Calculated properties

| formula | symmetry | case | expt. | theory | remark | calculated band-gap energy [eV] |
|---|---|---|---|---|---|---|
| O8 Si3 Ti1 | #42 | on the lattice of GeSi3O8 | - | GGA-PBEsol | - | 4.44 |
| B2 AuMg | #221 | +1.2% uniaxial strain along [001] | - | GGA-PBEsol | - | 0.00 |
| GeSi5 | Pmma | -2.4% uniaxial strain along [010] | - | WC | doubtful: the k-points may have missed a band edge, or a crossing of bands | 0.26 |
| alpha-SnSe | Pnma | -1.6% biaxial strain in the (100) plane | unstrained SnSe (orthorhombic layered, Pnma): band gap = 0.98 eV (80 K, optical absorption) | PW91 | - | 0.37 |